compound  space group  system  method  calculated bandgap energy [eV]  experiment
Sb2Te3(010) surface  #71  film thickness 6.3 Å  PBE+D3(BJ)  0.00  bulk Sb2Te3 (rhombohedral tetradymite-type, R-3m): band gap 0.26 eV (4.2 K, tunnelling spectroscopy)
Bi2Sb4Se6Te3  #12  -  PBE+D3(BJ)  0.30  -
MoWSe2Te2  #8  2D slab, 2 ML  HSE06@PBE  1.52  -
BeMgO2  P3m1  (11-20) surface, 6.1 Å film  HSE06@PBE  5.11  -
Tl2As2TiS6  P-3  (10-10) surface, 5.7 Å film  r2SCAN  1.19  -
orthorhombic CoTe2  Pnnm  (001) surface, 7.8 Å film  PBE  0.00  bulk CoTe2 (Pnnm): band gap 0 eV (a metal, no gap)
SiGeN2O  #4  -  PBE  3.85  -
Al6AsP2Sb3  #25  -  HSE06  1.01  -
BiIn  -  slab cut parallel to the (100) plane, thickness ~7 Å, Sb replacing the outermost Bi atoms  optB88-vdW  0.00  -
ZrSiO4  -  slab cut parallel to the (001) plane, thickness ≈ 13 Å  HSE06@PBE  6.28  -
B1 NaI(001) surface  -  film thickness 12.8 Å  PBEsol  3.72  bulk NaI (Fm-3m): optical gap 5.6 eV (lowest absorption peak)
ZnCdSSe(11-20) surface  #156  film thickness 4.0 Å  PBE0@PBE  4.25  Cd0.5Zn0.5S0.5Se0.5 (wurtzite, P63mc): band gap 2.45 eV (film, 300 K, optical transmission)